InGaAl2O6 (R3, no. 146) | r²SCAN | electron effective mass m*: 0.31 mₑ
β-MoB | r²SCAN | N(E) within ~0.2 eV of EF: 0.419 states/eV per atom | ⟨vF⟩: 6.090 10⁵ m/s | m.p.: 2709 K [observed: melting point 2873 K (polycrystal, Pirani technique under helium)]
TaIrCo2 (P4/mmm, no. 123) | r2SCAN+rVV10 | N(E) within ~0.2 eV of EF: 0.616 states/eV per atom | ⟨vF⟩: 3.510 10⁵ m/s
MgLaYO4 (I4mm, no. 107), pressure: 4 GPa | LDA (remark: doubtful) | hole eff. mass (directional harmonic avg.): 1.635 mₑ
simple cubic Ge (Pm-3m) | PBEsol | atomic volume: 19.0 A^3/atom [observed: Ge (Fd-3m): volume 22.64 Å³/atom (298 K, diffraction)]
FeSb (Cmcm, no. 63), (001) biaxial strain, ε = -2.4% | PBEsol | net spin moment: 0.00 Bohr magnetons per atom
Gd2Ir2O5S2 (I4/mmm, no. 139) | PBE+U | net spin moment: 1.39 Bohr magnetons per atom
SnGeSe4, sheet | PBE | electron affinity (EA): 5.55 eV
PdNi (R-3m, no. 166) | LDA | N(E) within ~0.2 eV of EF: 1.670 states/eV per atom | ⟨vF⟩: 2.866 10⁵ m/s | spin polarization near EF: -72.99 % | largest on-site spin moment: 0.786 μB
HfZr3S8 (P1, no. 1) | HSE06@PBE | calculated energy band gap: 1.76 eV
α-cristobalite GeO2 | PBE | static dielectric constant: 5.7 [observed: GeO2 (P42/mnm): static permittivity 14.5 (single crystal, in the basal plane, infrared reflectance)]
NiTe2 (P63/mmc, no. 194) | LDA | K0: 49 GPa [observed: NiTe2 (P-3m1): bulk modulus 53.3 GPa (synchrotron powder XRD at room temperature)]